ThPt2 (space group Fd-3m), La substituting for Th, 1 in 8; r²SCAN; substitution energy E<sub>sub</sub> -0.24 eV
rhombohedral ordered AlAs<sub>0.5</sub>Sb<sub>0.5</sub> (space group #160); GGA-PBEsol; min. optical phonon freq. at Γ (imag. as negative) 56.36 cm⁻¹
rhombohedral PtCuAl<sub>4</sub> (space group #166); PET-OMAD-S (machine-learned potential) (remark: without LO-TO splitting); top zone-centre optical mode 292 cm⁻¹
fcc Cu, (001) slab, film 14.3 angstroms in thickness; PBE+D3(BJ); calculated band gap E<sub>g</sub> 0.00 eV; vs experimental value: bulk Cu (Fm-3m): band gap 0 eV (a metal, no gap)
hexagonal MoP (space group #194), (11-20) slab, film 4.8 angstroms in thickness; r²SCAN; D(E) averaged from about 0.2 eV below to about 0.2 eV above E<sub>F</sub> 0.562 states/eV per atom
rhombohedral PdNi (space group #166), (10-10) slab, film 4.6 angstroms in thickness; DFT-LDA; work function 5.12 eV
α-Si<sub>3</sub>N<sub>4</sub>; PBE+D3(BJ) (remark: doubtful: it includes the strain energy of another functional's geometry); E<sub>f</sub> -1.12 eV/atom; vs experimental value: formation enthalpy -828.7 kJ/mol (powder, 298.15 K, fluorine combustion calorimetry)
monoclinic ordered In<sub>0.75</sub>Ga<sub>0.25</sub>Te<sub>0.5</sub>Se<sub>0.5</sub> (space group #8), 2D sheet, 1-layer; r2SCAN+D4 (remark: doubtful); electron affinity (EA) 4.20 eV
rhombohedral ordered NaTa<sub>0.5</sub>Nb<sub>0.5</sub>O<sub>3</sub> (space group #160); optB86b-vdW (remark: doubtful: it includes the strain energy of another functional's geometry); E<sub>f</sub> -2.70 eV/atom
Sc4AlGaN6 (space group Cmmm); GGA-PBEsol; average nearest-neighbor distance around Al (CN = 6) 2.157 Å
rhombohedral SnSi<sub>6</sub>Ge<sub>7</sub> (space group #146), neutral V<sub>Si</sub> center (site 1 of 2), cell size N<sub>atoms</sub> = 28; GGA-PBEsol; mean outward NN displacement Δr around the defect -0.342 Å; largest displacement magnitude among host-lattice atoms 0.580 Å
Ga5PAs4 (space group Cm); GGA-PBE; calculated maximum gap around the Fermi energy 0.706 eV; calculated energy separation between the highest filled and lowest empty states 0.706 eV; vs experimental value: GaP0.2As0.8 (alloy, F-43m): band gap 1.65 eV (300 K, direct, electroreflectance)
Sb4Se3Te3 (space group Pm); PBE+D3(BJ); average spacing between neighboring layers 9.687 Å
orthorhombic ordered Mg<sub>0.5</sub>Cd<sub>0.25</sub>Zn<sub>0.25</sub>O (space group #38), (010) slab, film 4.0 angstroms in thickness; PBE+D3; work function 4.80 eV
monoclinic Pt<sub>5</sub>PdSi<sub>3</sub> (space group #5); PET-OMat-S (machine-learned potential); volume 15.7 Å³ per atom
ScInN2 (space group R-3m), (11-20) surface, 8.2 Å film; MACE-MPA-0+D3(BJ) (machine-learned potential); E<sub>surf</sub> 2.29 J m⁻²
orthorhombic ordered In<sub>0.5</sub>Al<sub>0.5</sub>Bi (space group #38), (010) slab, film 12.1 angstroms in thickness; GGA-PBEsol; mean nearest-neighbour distance 2.929 Å; slab thickness between the outermost nuclei 10.05 Å; min. internuclear distance 2.854 Å
tetragonal ordered GaTa<sub>0.25</sub>Nb<sub>0.75</sub>O<sub>4</sub> (space group #121); GGA-PBEsol; volume 12.2 Å³ per atom
rhombohedral ZnS (space group #160), neutral V<sub>S</sub> center (site 4 of 4), cell size N<sub>atoms</sub> = 32; GGA-PBEsol; mean outward NN displacement Δr around the defect -0.222 Å; largest displacement magnitude among host-lattice atoms 0.545 Å
orthorhombic ordered K<sub>0.5</sub>Li<sub>0.5</sub>AuS (space group #38), (010) slab, film 14.7 angstroms in thickness; GGA-PBEsol (remark: doubtful: the cells may differ in a second way, such as a distortion that only some of them made, so their differences needn't come from the stated change); calculated band gap E<sub>g</sub> 1.55 eV
hexagonal BN (space group #187), 2D sheet, 1-layer; r2SCAN+rVV10; energy of cleavage 0.35 J m⁻²
monoclinic ordered Li<sub>4</sub>Sr<sub>0.5</sub>Ca<sub>0.5</sub>B<sub>2</sub>O<sub>6</sub> (space group #10); GGA-PBE; electron effective mass 0.60 mₑ
trigonal Au<sub>3</sub>Cu<sub>3</sub>Sn<sub>5</sub>Bi (space group #156); GGA-PBEsol; D(E) averaged from about 0.4 eV below to about 0.4 eV above E<sub>F</sub> 0.358 states/eV per atom
orthorhombic ordered NiSi<sub>0.5</sub>Ge<sub>0.5</sub> (space group #26), (010) slab, film 11.3 angstroms in thickness; PET-OMat-S (machine-learned potential); E<sub>surf</sub> 1.79 J m⁻²
FeSi-type AuBe, (001) slab, film 9.3 angstroms in thickness; PBE+SOC; D(E) averaged from about 0.2 eV below to about 0.2 eV above E<sub>F</sub> 0.254 states/eV per atom
orthorhombic W<sub>2</sub>CrMoO<sub>12</sub> (space group #44); GGA-PBEsol; E<sub>f</sub> -1.94 eV/atom
ScAlO<sub>3</sub> perovskite (space group #62), Hf<sub>Sc</sub> center, doped with 12.5% hafnium; r²SCAN (remark: doubtful); total spin moment m<sub>s</sub> of the cell 0.038 Bohr magnetons; maximum spin magnetic moment on a single atom 0.150 Bohr magnetons
trigonal PtSeTe (space group #156); GGA-PBE; E<sub>f</sub> -0.38 eV/atom
tetragonal Lu<sub>2</sub>Pd<sub>2</sub>Pb (space group #127), neutral V<sub>Pd</sub> center, cell size N<sub>atoms</sub> = 30; r²SCAN; mean outward NN displacement Δr around the defect -0.027 Å; largest displacement magnitude among host-lattice atoms 0.129 Å
monoclinic YNbO<sub>4</sub> (space group #13); MACE-MPA-0+D3(BJ) (machine-learned potential); G<sub>VRH</sub> 62.79 GPa; E<sub>VRH</sub> 165.4 GPa; isotropic Poisson ratio (VRH) 0.318; aggregate compressional wave velocity V<sub>P</sub> 6.561 km/s; polycrystalline shear wave velocity 3.392 km/s; Debye temperature Θ<sub>D</sub> from the average sound velocity 487.6 K
orthorhombic TiNiGe<sub>2</sub> (space group #31), (100) slab, film 3.9 angstroms in thickness; DFT-LDA; work function 4.74 eV
Li3AgBe4P4 (space group I4mm), neutral P vacancy (site 2 of 3), 24-atom cell; PBE0 (remark: doubtful: the moment doesn't fit the electron count, so bands are partly filled on this k-mesh); total spin moment m<sub>s</sub> of the cell 0.750 Bohr magnetons; maximum spin magnetic moment on a single atom 0.060 Bohr magnetons